Computed values

Sc2InN3 [P-3m1], Pb substituting for In, 1 in 6 by SevenNet-0+D3(BJ) (machine-learned potential) -> ΔE<sub>sub</sub> 1.88 eV
Ti2Cl3Br3 [R3], sheet, 1 layer by r²SCAN+rVV10 -> largest local spin magnetic moment μ<sub>spin</sub> 0.878 μ_B
AgCu [No. 156] by EAM (force field) -> average volume per atom 14.6 A^3/atom
indium nitride, Si-on-N substitution, -1.5% biaxial strain in the (0001) plane, 1/18 doping by LDA (remark: doubtful) -> net μ<sub>spin</sub> per cell 0.000 μ_B, largest local spin magnetic moment μ<sub>spin</sub> 0.000 μ_B
tetragonal gamma-lithium aluminum oxide(001), slab thickness = 9.4 Å by WC -> valence band maximum below the vacuum level 6.32 eV
zirconium disulfide, neutral S-on-Zr antisite defect in a sheet, -0.75% in-plane biaxial strain, 36-atom supercell, S-rich conditions by GGA-PBEsol -> E<sub>form</sub> 1.33 eV
rhodium metal(311), slab thickness = 9.1 Å by BLYP -> calculated electronic band gap 0.00 eV; vs measured: bulk Rh (Fm-3m): band gap = 0 eV (a metal, no gap)
NbGeSb [P4/nmm], (100) surface, 7.4 Å film by GGA-PBEsol -> electronic density of states near the Fermi level (within about 0.2 eV) 0.803 states/eV per atom
Al<sub>4</sub>HfZrC<sub>5</sub> [No. 160] by GGA-PBEsol -> electronic density of states near the Fermi level (within about 0.4 eV) 0.157 states/eV per atom
ordered Ga<sub>1.5</sub>Al<sub>0.5</sub>S<sub>3</sub> [No. 146] by r²SCAN -> average volume per atom 17.9 A^3/atom
Al4As3Sb [R3m], (11-20) surface, 6.2 Å film by GGA-PBE -> valence band maximum below the vacuum level 5.13 eV
ordered ZrIn<sub>1.5</sub>Al<sub>1.5</sub> [No. 115], neutral Al-site vacancy (next to 4 Al, 4 In and 4 Zr), relative to the pure elements, supercell of 32 atoms by GGA-PBE -> E<sub>form</sub> 0.22 eV
YNi2B2C [I4/mmm], (100) surface, 5.3 Å film by r²SCAN -> electronic density of states near the Fermi level (within about 0.2 eV) 0.491 states/eV per atom
sodium sulphate-V, F-on-O substitution, 1 out of 16 by r²SCAN+rVV10 (remark: doubtful: it includes the strain energy of another functional's geometry) -> ΔE<sub>sub</sub> 1.02 eV
MnCoIn<sub>2</sub> [No. 123] by GGA-PBE -> magnetic moment per atom 1.00 μ_B/atom
HfZrCN [R3m], neutral N vacancy, 28-atom cell by GGA-PBEsol (remark: doubtful: the average over energy may be far from the value at the Fermi level itself, and can even change the other way) -> electronic density of states near the Fermi level (within about 0.4 eV) 0.227 states/eV per atom